DFT results

| Formula | Symmetry | System | Method | Remark | Result | experiment |
|---|---|---|---|---|---|---|
| γ-germanium(IV) nitride | - | +3% uniaxial deformation along [111] | PBEsol | - | lowest optical-branch frequency at the BZ center (negative for an imaginary mode) 139.7 1/cm; relative permittivity εr (electronic contribution, averaged over directions) 7.193; n∞ (orientational average) 2.682; birefringence n∥ − n⊥ relative to the optic axis 0.064 | unstrained Ge3N4 (Fd-3m): refractive index 2.4 (Brillouin scattering combined with laser ultrasonics) |
| Hf2CdN | Cmcm | - | optB88-vdW | - | density of states within about 0.2 eV of the Fermi energy 0.462 states/eV per atom | - |
| TiCu3 | Fm-3m | - | MS-PBEl | - | density of states within about 0.2 eV of the Fermi energy 0.699 states/eV per atom; average band velocity magnitude at EF 3.559 10⁵ m/s | - |
| trigonal barium silicide | P-3m1, no. 164 | - | LDA | - | formation enthalpy -0.45 eV per atom | BaSi2 (Pnma): formation enthalpy -140 kJ/mol, or -0.484 eV/atom (powder, Knudsen effusion vapour pressures) |
| MgSeTe2Zn2 | P3m1, no. 156 | - | PBEsol | - | elastic Debye temperature θD 217.7 K | - |
| AuGa2La3 | P4/mmm, no. 123 | biaxial ε∥ = -1.5%, (001) plane | PBEsol | - | lowest optical-branch frequency at the BZ center (negative for an imaginary mode) 50.64 1/cm | - |
| AlLiMoOs | F-43m, no. 216 | biaxial ε∥ = +2.4%, (001) plane | HSE06 | - | lowest optical-branch frequency at the BZ center (negative for an imaginary mode) 158.2 1/cm | - |
| SiSn7 | P-43m, no. 215 | - | PET-OMat-S (machine-learned potential) | - | formation enthalpy 0.07 eV per atom | - |
| AlCsSi | P-6m2, no. 187 | - | SOGGA11-X | - | volume 32.6 Å3/atom | - |
| GeSc3Te2 | Immm, no. 71 | - | PBEsol | without LO-TO splitting | ω_max(Γ) 250 1/cm | - |
| C5Ge3Ti2 | P3m1, no. 156 | at the lattice parameters of Ti2Si3C5 | HSE06 | - | computed minimum direct band gap 2.277 eV | - |
| delta-Al3Pd2 | - | under an applied pressure of 4.5 GPa | r2SCAN | - | volume 15.4 Å3/atom | - |
| La4PdPtSi6 | C2 | - | PBEsol | - | polycrystalline P-wave velocity 5.101 km s⁻¹; aggregate shear-wave velocity VS 2.833 km s⁻¹; elastic Debye temperature θD 339.8 K | - |
| TiRu2RhAl2 | Cmmm | - | LDA | - | density of states within about 0.2 eV of the Fermi energy 0.421 states/eV per atom | - |
| As2BaBeSr | Cm, no. 8 | - | r2SCAN+SOC | - | density of states within about 0.4 eV of the Fermi energy 0.087 states/eV per atom; E_mix (ref. Sr2BeAs2 and Ba2BeAs2, both Cmc21) 10.55 meV/atom | - |
| AlNb2B6 | P6/mmm | - | r2SCAN+rVV10 | - | density of states within about 0.2 eV of the Fermi energy 0.234 states/eV per atom | - |
| HfPd2Pt | I4/mmm, no. 139 | - | PBEsol | - | resistivity ρ at 300 K 11.6 μΩ·cm | - |
| Ga2LuTe6Y | Cm, no. 8 | - | rVV10 | doubtful: the gap is so narrow that the bands may be inverted | electron effective mass 0.36 m_e | - |
| AgO2Y | P6_3/mmc, no. 194 | at the lattice parameters of KYO2 | r2SCAN | - | ⟨dNN⟩ 2.425 Å; ⟨dNN⟩ (Ag site, 6-fold coordination) 2.787 Å | - |
| Ga2MgN4Si | I-42m, no. 121 | - | PBEsol | - | volume 11.0 Å3/atom | - |
| OSeTiZr | P-6m2, no. 187 | - | BEEF-vdW | - | density of states within about 0.2 eV of the Fermi energy 0.730 states/eV per atom | - |
| WPd3 | P63/mmc | - | MACE-MPA-0 (machine-learned potential) | - | arithmetic mean of the Voigt and Reuss shear moduli 81.15 GPa; Hill-averaged Young's modulus 215.9 GPa; elastic stiffness c11 332.0 GPa; elastic stiffness c12 166.6 GPa; elastic stiffness c13 137.1 GPa; elastic stiffness c33 362.6 GPa | - |
| L12 AuPd3 | - | - | LAK | - | density of states within about 0.2 eV of the Fermi energy 1.216 states/eV per atom | - |
| BaSrCa2Si2 | Pmn21 | - | PBEsol | - | elastic Debye temperature θD 273.1 K | - |